Computed values

formula & symmetry & system & method & mean atomic volume [A^3/atom] & experimental value \\
\hline
Ruddlesden-Popper Sr$_{2}$TiO$_{4}$ & - & +1.5% biaxial strain in the (001) plane & vdW-DF-cx & 14 & unstrained Sr2TiO4 (I4/mmm): volume 13.58 Å³/atom (diffraction) \\
ScCo2Sn & Fm-3m & - & LDA & 14 & volume 14.81 Å³/atom (diffraction) \\
V7Cr & I4/mmm & - & r2SCAN & 13 & - \\
rocksaline MgWN$_{2}$ & - & - & r2SCAN & 10 & - \\
cubic PbO & Fm$\bar{3}$m & - & r2SCAN & 18 & PbO (P4/nmm): volume 19.63 Å³/atom (78 K, diffraction) \\
CsRbPdSe2 & C2/m & C2/m order with 36% unlike pairs & PBEsol & 30 & - \\
monoclinic Zn$_{6}$SnS$_{3}$Se$_{4}$ & Cm & - & PBEsol & 26 & - \\
orthorhombic C$_{4}$H$_{6}$N$_{2}$S$_{2}$Sn & Pmmn & - & SevenNet-0+D3(BJ) (machine-learned potential) & 13 & volume 13.92 Å³/atom (174 K, diffraction) \\